Within r²SCAN+rVV10, CrH(NH₂)₂ in C2/c is found to have an atomic volume of 8.0 Å3/atom. Within r²SCAN, NbSi in Pnma is found to have an atomic volume of 15.4 Å3/atom. Within GGA-PBE, Ti₂Sb in I4/mmm is found to have an atomic volume of 19.0 Å3/atom. Within r²SCAN, Nb₂Mo₂O₁₁ in R3̄m is found to have an atomic volume of 15.8 Å3/atom. Within r²SCAN, PaF₄ in P2₁3 is found to have an atomic volume of 15.2 Å3/atom. Within r²SCAN, TiFe₅Si₄ in C2/m is found to have an atomic volume of 10.6 Å3/atom. Within r²SCAN, Ba₃Mg₄Ir₄ in I4̄3m is found to have an atomic volume of 24.9 Å3/atom. Within r²SCAN+rVV10, Ca(HSO₄)₂·2H₂O in P1̄ is found to have an atomic volume of 11.1 Å3/atom. Within r²SCAN, KAg4Br5 in I-4 is found to have an atomic volume of 33.2 Å3/atom. InCrS₂ in R3m was studied in r²SCAN+rVV10, where its atomic volume equals 19.7 Å3/atom. Hf₂Pd₂Zn in P4/mbm was studied in GGA-PBE, where its atomic volume equals 18.5 Å3/atom. SrAlGeH in P3m1 was studied in GGA-PBE, where its atomic volume equals 19.6 Å3/atom. Within GGA-PBE, double perovskite La₂NiMnO₆ in P2₁/c is found to have an atomic volume of 11.8 Å3/atom. CoAlB in Cmcm was studied in r²SCAN, where its atomic volume equals 10.1 Å3/atom. Within r²SCAN+rVV10, La₆OsBi₂ in P6̄2m is found to have an atomic volume of 32.0 Å3/atom. When NaOH (P21/m) is measured, the volume is 10.98 Å³/atom (diffraction). NaOH in I4₁md was studied in r²SCAN+rVV10, where its atomic volume equals 9.3 Å3/atom. LaTaON2 in Imma was studied in GGA-PBE, where its atomic volume equals 13.4 Å3/atom. Li5TaS4Cl2 in Amm2 was studied in HSE, where its atomic volume equals 19.9 Å3/atom. Rb2OsO5 in P63/mmc was studied in GGA-PBE, where its atomic volume equals 20.9 Å3/atom. FeV₂Se₄ in Cm was studied in HSE, where its atomic volume equals 19.4 Å3/atom. Within r²SCAN, La3MnFeS7 in P63 is found to have an atomic volume of 22.9 Å3/atom. Pt3B2 in R32 was studied in r²SCAN, where its atomic volume equals 12.7 Å3/atom. U₇B₂C₇ in Cmmm was studied in r²SCAN, where its atomic volume equals 14.2 Å3/atom. Within GGA-PBE, Cs₂NaAlAs₂ in Ibam is found to have an atomic volume of 32.5 Å3/atom. KCuH₂ in I4̄2d was studied in r²SCAN, where its atomic volume equals 13.3 Å3/atom. When HgF2 (Fm-3m) is measured, the volume is 14.17 Å³/atom (diffraction). HgF₂ in I4₁/amd was studied in r²SCAN, where its atomic volume equals 19.1 Å3/atom. Lu₂NbO₅F in P2/c was studied in HSE, where its atomic volume equals 12.4 Å3/atom. When GdNiSn (Pnma) is measured, the volume is 20.76 Å³/atom (diffraction). Within r²SCAN, GdNiSn in F4̄3m is found to have an atomic volume of 22.1 Å3/atom. When LiYF4 (I41/a) is measured, the volume is 11.93 Å³/atom (diffraction). LiYF4 in I41/a was studied in PBE0, where its atomic volume equals 12.0 Å3/atom. Within GGA-PBE, BeZrN₂ in Cm is found to have an atomic volume of 11.0 Å3/atom. Within r²SCAN+rVV10, CaPbF₆ in Fm3̄m is found to have an atomic volume of 19.8 Å3/atom. Cs₁₃Fe₄O₁₇ in I4 was studied in r²SCAN+U, where its atomic volume equals 23.3 Å3/atom.